First-principles data

With r²SCAN, we obtain for B3N2P [I-4m2] a formation energy of -0.59 eV per atom. With SevenNet-0 (machine-learned potential), we obtain for AsBa2In2P3Sr [Cm] a formation energy of -0.83 eV per atom. Calculations on CHfMo [P31m] with WC yield a formation energy of -0.49 eV per atom. Calculations on S3Sn2Te [Pm] with r²SCAN (remark: doubtful: it includes the strain energy of another functional's geometry) yield a formation energy of -0.37 eV per atom. With r²SCAN, we obtain for As2In4NP [Cm] a formation energy of -0.17 eV per atom. Calculations on CoMg4 [I4/m] with SevenNet-l3i5 (machine-learned potential) yield a formation energy of 0.07 eV per atom. Calculations on Au2CdS3SnTe [Cm] with PET-MAD-S 1.6 (machine-learned potential) yield a formation energy of -0.29 eV per atom. Calculations on AsIn6NP4 [R3] with GGA-PBEsol yield a formation energy of -0.12 eV per atom. Calculations on CaS5Se3Zn7 [P3m1] with PET-OMat-S+D3(BJ) (machine-learned potential) yield a formation energy of -0.87 eV per atom. With PET-OMat-S (machine-learned potential), we obtain for Ag2Au7Cu [C2] a formation energy of -0.04 eV per atom. With LDA, we obtain for GaO2SY [P4mm] a formation energy of -2.60 eV per atom. With MACE-MPA-0+D3(BJ) (machine-learned potential), we obtain for CaH2CdO2Cl2 [P3m1] a formation energy of -1.84 eV per atom. Calculations on InNbNi2 [Fm-3m] with PET-OMat-S (machine-learned potential) yield a formation energy of -0.18 eV per atom. Calculations on Al3In2P4Sb [R3m] with HSE yield a formation energy of -0.43 eV per atom. When O4TaY (M' monoclinic, P2/c) is measured, the formation enthalpy is -2067 kJ/mol (powder, 298 K, oxide melt solution calorimetry with literature oxide enthalpies). Calculations on O4TaY [I4_1/amd] with vdW-DF-C09 (remark: doubtful: it includes the strain energy of another functional's geometry) yield a formation energy of -3.39 eV per atom. Calculations on GeHgIn2Sr [I4mm] with MS2 (remark: doubtful: it includes the strain energy of another functional's geometry) yield a formation energy of -0.35 eV per atom. Calculations on Bi2Sb6Sn3 [R3m] with r²SCAN yield a formation energy of 0.03 eV per atom. Calculations on NiTiV3Zn [I4/mmm] with HSE yield a formation energy of -0.06 eV per atom. Calculations on As2Mg [I4_122] with revTPSS yield a formation energy of -0.37 eV per atom. In the lab, Tb2O2S (P-3m1) shows a formation enthalpy of -1763 kJ/mol (powder, average of compiled experimental values). Calculations on Tb2O2S [P-3m1] with SevenNet-0 (machine-learned potential) yield a formation energy of -3.23 eV per atom. With r²SCAN, we obtain for SrLi2SiTe4 [I222] a formation energy of -1.01 eV per atom. With GGA-PBEsol, we obtain for AlScZr4 [Cmmm] a formation energy of -0.16 eV per atom. Calculations on MgInAlSe4 [I-4] with r²SCAN yield a formation energy of -1.05 eV per atom. With r²SCAN, we obtain for Ti2TaGe3 [P2/m] a formation energy of -0.26 eV per atom. In the lab, AsCu3S4 (Pmn21) shows a formation enthalpy of -172.2 kJ/mol (powder, 298 K, EMF). Calculations on AsCu3S4 [P-43m] with PET-OMat-S (machine-learned potential) yield a formation energy of -0.20 eV per atom. With HSE, we obtain for GeHf2O8Si [Cmm2] a formation energy of -2.88 eV per atom. With GGA-PBEsol, we obtain for NVW [Imma] a formation energy of -0.67 eV per atom. Calculations on Li2SSe2Si [Cc] with r²SCAN yield a formation energy of -1.08 eV per atom. Calculations on CSi3 [Pmmn] with LDA yield a formation energy of 0.16 eV per atom. With GGA-PBEsol, we obtain for Ag3FrRb2Sb2 [R-3m] a formation energy of -0.30 eV per atom. With PET-OMAD-S (machine-learned potential), we obtain for Tl2MgSiS4 [I-42m] a formation energy of -0.78 eV per atom. Calculations on K2Li2Se4Ti [C222] with r2SCAN+D3(BJ)+SOC yield a formation energy of -1.47 eV per atom.